DFT results

[MACE-MPA-0 (machine-learned potential)] Zr2CS MAX phase (space group P63/mmc), at 2.5 GPa: volume = 15.3 Å³/atom; vs observed: Zr2CS (P63/mmc) at ambient pressure: volume 15.12 Å³/atom (diffraction)
[DFT-PBE] InGaO3 (space group Cm), +1.6% uniaxial strain along [001]: mean electron mass = 0.18 m_e
[PBE+D3(BJ)] bismuth selenide (space group Pnma): lattice constant a = 11.64 Å, lattice constant b = 4.115 Å, lattice constant c = 11.42 Å, density = 7.947 g/cm³, mean distance to the nearest neighbour = 2.809 Å, shortest distance from Bi to its first shell of neighbours = 2.759 Å; vs observed: a = 11.83, b = 4.09, c = 11.62 Å (diffraction, on the paper's own axes); Bi2Se3 (hexagonal, R-3m): density 7.5 g/cm³ (298 K)
[rev-vdW-DF2] Al3B5N8 (space group Pmm2), at 2 GPa: lattice constant a = 5.442 Å, lattice constant b = 5.956 Å, lattice constant c = 4.820 Å, density = 2.626 g/cm³, mean distance to the nearest neighbour = 1.516 Å, shortest distance from B to its first shell of neighbours = 1.385 Å
[DFT-PBE] HfZrO4 (space group P-4m2), -1.5% uniaxial strain along [001], other dimensions held: mean distance to the nearest neighbour = 2.082 Å, shortest distance from Zr to its first shell of neighbours = 2.082 Å, longest distance from Zr to its first shell of neighbours = 2.082 Å
[DFT-r2SCAN] Pb2TeS (space group R-3m), +1.5% biaxial strain in the (0001) plane: lowest optical phonon at the zone centre (negative if imaginary) = -35.04 cm⁻¹
[DFT-r2SCAN] ScTaVCo (space group P4mm), on the lattice of ScTaMnCo: theoretical band gap = 0.00 eV
[DFT-r2SCAN] Pt6TiSi2 (space group P-6), -2% biaxial strain in the (0001) plane: volume = 14.9 Å³/atom
[DFT-PBEsol] HfMo2N3 (space group C2/m), +2.4% biaxial strain in the (010) plane, other dimensions held: density of states within about 0.4 eV of the Fermi level = 0.375 states/eV per atom, energy relative to the unstrained cell = 29.79 meV/atom, mean in-plane stress, positive in tension = 18.02 GPa
[MACE-MPA-0 (machine-learned potential)] ordered W0.5Mo0.5Co3 (space group P-6m2): elastic constant C44 = 109.0 GPa
[PW91] AgIn5S8 (space group F-43m): volume = 24.1 Å³/atom
[DFT-HSE06] GeSi2 (space group I-4m2), +1% biaxial strain in the (001) plane: theoretical band gap = 0.95 eV
[MACE-MPA-0 (machine-learned potential)] ScGe2TaO6 (space group Amm2): shear modulus (Hill average) = 30.69 GPa, Young's modulus (Hill average) = 82.99 GPa, Poisson's ratio (Hill average) = 0.352, longitudinal speed of sound in a polycrystal = 4.901 km/s, transverse speed of sound in a polycrystal = 2.343 km/s, elastic Debye temperature = 326.5 K
[GLLB-SC] ordered GeS0.5Se0.5 (space group P2_1/m), +0.75% uniaxial strain along [010]: theoretical band gap = 1.66 eV; vs observed: unstrained GeS0.5Se0.5 (alloy, Pnma): band gap 1.28 eV (optical absorption)
[r²SCAN+rVV10] Ti3AlN4 (space group R-3m): density of states within about 0.2 eV of the Fermi level = 0.366 states/eV per atom
[PBE+U] TlCrSi2O6 (space group C222): volume = 16.0 Å³/atom
[DFT-PBE] copper (space group Fm-3m): elastic constant C44 = 77.74 GPa, Poisson's ratio (Hill average) = 0.338, longitudinal speed of sound in a polycrystal = 4.831 km/s, transverse speed of sound in a polycrystal = 2.391 km/s, elastic Debye temperature = 349.0 K; vs observed: C44 75.4 GPa (fcc), Poisson's ratio 0.34 (isotropic), longitudinal speed of sound 4.7 km/s (polycrystal, 293 K), transverse speed of sound 2300 m/s (298 K), Debye temperature 320 K (fcc, 298 K, calorimetric)
[DFT-PBEsol] Y3AlN4 (space group R-3m): volume = 12.8 Å³/atom
[SevenNet-0 (machine-learned potential)] Al4AsP3 (space group P-43m): energy of formation = -0.61 eV/atom
[DFT-PBE] CuGa (space group P4/mmm): density of states within about 0.2 eV of the Fermi level = 0.330 states/eV per atom
[LDA (VWN)] TaVCo6 (space group P-6m2): density of states within about 0.2 eV of the Fermi level = 0.950 states/eV per atom
[DFT-PBEsol] ordered LuAs0.75P0.25 (space group Pm-3m) (remark: without LO-TO splitting): top optical phonon = 255 cm-1
[DFT-PBEsol] rock salt barium selenide (space group Fm-3m) (remark: without LO-TO splitting): top optical phonon = 107 cm-1; vs observed: highest zone-centre phonon 100 cm⁻¹ (infrared reflection TO mode)
[DFT (LDA)] LiCdH2 (space group P4/mmm), at 5 GPa: density of states within about 0.2 eV of the Fermi level = 0.152 states/eV per atom, mean Fermi velocity = 10.04 10⁵ m/s
[DFT-PBEsol] LuScPCl (space group R3m): energy of formation = -1.51 eV/atom
[HSEsol] ordered Ba0.5Sr0.5TiO3 (space group P4/mmm): theoretical band gap = 3.05 eV; vs observed: Ba0.5Sr0.5TiO3 (alloy, Pm-3m): optical gap 3.05 eV (film, spin-coated at 5500 rpm on Si(100), annealed 850 C, reflectance Tauc plot)
[PET-OMat-S (machine-learned potential)] Pb6SSe3Te2 (space group Pm), +1.5% uniaxial strain along [001]: volume = 31.4 Å³/atom
[MACE-MPA-0 (machine-learned potential)] ScCu2InO4 (space group P2/m): volume = 13.8 Å³/atom
[PET-OMAD-S (machine-learned potential)] In2GaN3 (space group P3m1): volume = 14.1 Å³/atom
[DFT-PBEsol] CaLi2 (space group Imma): density of states within about 0.2 eV of the Fermi level = 0.689 states/eV per atom
[DFT-PBE] ordered Zr0.75Ti0.25O2 (space group I-42m), +1% biaxial strain in the (001) plane: energy relative to the unstrained cell = 3.264 meV/atom, mean in-plane stress, positive in tension = 4.581 GPa
[r²SCAN+rVV10] ordered W0.5Mo0.5STe (space group P-6m2): elastic constant C44 = 18.05 GPa, Poisson's ratio (Hill average) = 0.228